Measurements on Na3Sb (hexagonal, P63/mmc) find an electron affinity of 2.5 eV (n-type photocathode). Within DFT (PBEsol), the (0001) facet of Na3As-type Na3Sb (d_slab = 18.9 Å) is found to have an E_vac − E_CBM of 2.31 eV.
Within hybrid DFT (HSE06), the (11-20) facet of ordered Si0.5Ge0.25Sn0.25 (R3m) (d_slab = 4.1 Å, hydrogen termination) is found to have an E_vac − E_CBM of 2.64 eV.
In the lab, GeSe (Pnma) shows an electron affinity of 4.27 eV (ionisation energy less the band gap). A 2D form of orthorhombic GeSe (thickness 1 layer) was studied in rev-vdW-DF2, where its E_vac − E_CBM equals 3.54 eV.
Within r²SCAN+rVV10, a 2D form of Ge2 Sb4 Se1 Te7 (Cm) (2-layer) (remark: doubtful) is found to have an E_vac − E_CBM of 5.13 eV.
A slab cut parallel to the (100) plane of Al1 Ga1 O3 (≈12-Å-thick layer with the outermost Al substituted by Sc, indices in the ordered crystal's lattice basis) was studied in DFT (PBE), where its E_vac − E_CBM equals 3.21 eV.
Within hybrid DFT (HSE06), a sheet of 1T-HfS2 (P-3m1) (4 layers) is found to have an E_vac − E_CBM of 4.98 eV.
When ZnTe (zincblende, F-43m) is measured, the electron affinity is 3.53 eV. The (10-10) facet of wurtzite ZnTe (P63mc) (d_slab = 7.5 Å) was studied in DFT (PBE), where its E_vac − E_CBM equals 3.51 eV.
Within DFT (PBE), the (110) surface of diamond cubic Si (Fd-3m) (3.8 Å film, hydrogen-capped) is found to have an E_vac − E_CBM of 2.97 eV.
The (11-20) facet of As1 P1 Si1 Zn1 (R3m) (d_slab = 3.8 Å) was studied in DFT-LDA, where its E_vac − E_CBM equals 4.51 eV.
A 2D form of Bi1 Sb1 Se2 Te1 was studied in DFT-LDA (remark: doubtful), where its E_vac − E_CBM equals 4.54 eV.
Within DFT (PBEsol), the (110) facet of N2 O1 Si2 (Cmc21) (d_slab = 14.1 Å) is found to have an E_vac − E_CBM of 3.04 eV.
The (010) facet of O2 Pb1 Zn1 (P21/m) (d_slab = 12.9 Å) was studied in HSE06+D3(BJ) (remark: doubtful: the cells may differ in a second way, such as a distortion that only some of them made, so their differences needn't come from the stated change), where its E_vac − E_CBM equals 2.66 eV.
The (001) facet of Hf2 Mg1 O5 (Cmcm) (d_slab = 5.2 Å) was studied in DFT-LDA, where its E_vac − E_CBM equals 2.26 eV.
Within DFT (r2SCAN), the (11-20) facet of ordered Mg0.5Cd0.5S (P3m1) (d_slab = 8.1 Å) is found to have an E_vac − E_CBM of 3.60 eV.
Within DFT (PBE), the (11-20) facet of Al1 O3 Sc1 (R3c) (d_slab = 10.1 Å) is found to have an E_vac − E_CBM of 2.64 eV.
Within DFT (r2SCAN), the (010) facet of Al2 As1 Ga1 P2 (Imm2) (d_slab = 5.9 Å) is found to have an E_vac − E_CBM of 5.00 eV.